Computed values

At the HISS level, Ba2Li6In in P-3m1 (+3% uniaxial strain along [0001]) (remark: doubtful: the k-mesh, or the interpolation on it, may be too coarse) shows a DOS within ~0.2 eV of E$_F$ of 0.402 states/eV per atom, a strain energy of 1.025 meV per atom and a tension-positive uniaxial stress of 0.526 GPa.

At the DFT (PBEsol) level, NaSnCl$_3$ (sodium tin chloride) in #8 shows a mass per unit volume of 2.843 g/cm³, an average nearest-neighbor distance of 2.715 angstrom, an a of 13.23 angstrom, a lattice constant b of 4.058 angstrom, a unit cell dimension c of 5.610 angstrom and a cell angle beta (conventional cell) of 105.8 degrees.

Measurements on WO2 (P21/c) find a volume of 11.09 Å³/atom (diffraction). According to AM05, rutile WO$_2$ has a V/N of 11.0 A^3/atom.

According to vdW-DF2, Fe$_2$CoPt intermetallic in #139 has a V/N of 13.7 A^3/atom.

According to WC, Zr$_2$VAl$_3$ intermetallic in #166 (spin-unpolarized) has a calculated bandgap of 0.00 eV.

At the DFT (r2SCAN) level, Co$_7$Ni intermetallic in #187 (fixed Co$_7$Pd cell) shows an average nearest-neighbor distance of 2.503 angstrom and a mean distance between the nickel site and the 12 closest atoms of 2.519 angstrom.

According to rSCAN, Zr$_2$Rh intermetallic in #139 (remark: doubtful: it includes the strain energy of another functional's geometry) has a formation energy from the elements of -0.60 eV/atom.

According to DFT (PBEsol), KAg$_2$PO$_4$ in #121 has a m$_e$* of 0.39 m₀.

At the DFT (PBEsol) level, SrNbPO$_2$ in #123 shows a formation energy from the elements of -1.99 eV/atom.

At the r2SCAN+rVV10 level, PdCrSe$_4$ (palladium chromium selenide) in #10 (ferromagnetic) shows a magnetic moment per atom of 0.43 μB per atom.

At the DFT (r2SCAN) level, In2HfZrF10 in Cm (on the lattice of In2ZrTiF10) (remark: doubtful) shows a hole conductivity effective mass (directional harmonic mean) of 1.185 m₀.

At the DFT (PBEsol) level, GaAl$_4$As$_2$Sb$_3$ in #119 shows a softest optical mode frequency at q = 0 (negative if unstable) of 49.08 cm⁻¹.

According to PBEsol+SOC, YMn₂C₂ in No. 139 (spin-restricted) has a DOS within ~0.4 eV of E$_F$ of 0.892 states/eV per atom and a ΔE vs. FM start of 9.73 meV per Mn atom.

At the DFT (PBEsol) level, Cu4Fe3Ni in P-4m2 shows a mass per unit volume of 8.920 g/cm³, an average nearest-neighbor distance of 2.501 angstrom, an a of 3.569 angstrom, a unit cell dimension c of 7.022 angstrom and a mean distance between the copper site and the 12 closest atoms of 2.510 angstrom.

According to optB88-vdW, Ti$_5$Rh$_4$Pt intermetallic in #123 (remark: doubtful: it includes the strain energy of another functional's geometry) has a formation energy from the elements of -0.78 eV/atom.

At the HISS level, InNiGaF$_6$ (indium nickel gallium fluoride) in #149 shows a bulk modulus K of 40 GPa.

According to r2SCAN+D3(BJ)+SOC, C2F3N in P21/c (at 1.5 GPa) (remark: doubtful) has a hole conductivity effective mass (directional harmonic mean) of 5.549 m₀.

According to DFT (PBEsol), SrO$_4$ (strontium oxide) in #10 has a V/N of 14.6 A^3/atom.

According to hybrid DFT (HSE06), LiMgPdPb intermetallic in #216 has a formation energy from the elements of -0.55 eV/atom.

According to MGGAC, Sr$_2$Ni$_6$Sn intermetallic in #12 ([100] axis strained uniaxially by +0.5%) has a DOS within ~0.2 eV of E$_F$ of 0.808 states/eV per atom.

According to DFT-LDA, BiVCl$_6$ (bismuth vanadium chloride) in #148 has a magnetic moment per atom of 0.25 μB per atom.

According to TM, Pd$_5$PbAs (palladium lead arsenide) in #123 has a calculated bandgap of 0.00 eV.

At the MS-B86bl level, Ba$_4$Fe intermetallic in #221 shows a calculated bandgap of 0.00 eV.

At the MGGAC level, Y$_2$Co$_5$P$_2$ (yttrium cobalt phosphide) in #123 ((001) biaxial strain, ε = -1.5%) shows a magnetic moment per atom of 0.12 μB per atom.

At the DFT (PBEsol) level, W3MoSi2 in Fmm2 (-1% uniaxial strain along [100]) shows a calculated bandgap of 0.00 eV.

Experimentally, CoO (Fm-3m) has a volume of 9.68 Å³/atom (diffraction). At the rVV10 level, CoO (cobalt oxide) in #216 (parallel (FM) spin order) (remark: doubtful) shows a V/N of 11.5 A^3/atom.

Measurements on CrBiO3 (C2/c) find a band gap of 2.7 eV (approximate value). At the vdW-DF level, CrBiO$_3$ (chromium bismuth oxide) in #221 shows a calculated bandgap of 0.00 eV.

At the PET-OMat-S (machine-learned potential) level, MgCu$_5$Sn intermetallic in #123 shows a V/N of 15.2 A^3/atom.

At the PET-OMAD-S (machine-learned potential) level, RhCu$_4$Al$_5$ intermetallic in #12 ((010)-plane biaxial strain: +4.5%, cell clamped out of plane) shows a strain energy of 44.46 meV per atom and a direction-averaged in-plane stress σ$_{ip}$ (positive for tension) of 10.25 GPa.

According to DFT (r2SCAN), VCo$_3$ intermetallic in #194 ((0001) biaxial strain, ε = -3%) has a strain along the (0001) plane normal of 1.492 %.

According to r2SCAN+D3(BJ), PoBiBr in #156 has an onset of the high-absorption region (α ≥ 10/μm) of 1.891 eV, an optical reflectance for 589 nm light of 41.88 %, a real part of the complex refractive index at 589 nm of 4.531, an extinction coefficient κ (λ = 589 nm) of 0.768, a real part of the complex refractive index at 193 nm of 0.669 and an extinction coefficient κ (λ = 193 nm) of 1.268.

According to hybrid DFT (HSE06), TaCoNiPt intermetallic in #216 (remark: doubtful: the cell is unstable against strain in DFT) has a stiffness matrix element C11 of 173.5 GPa, a stiffness matrix element C12 of 307.8 GPa and a stiffness matrix element C44 of 125.0 GPa.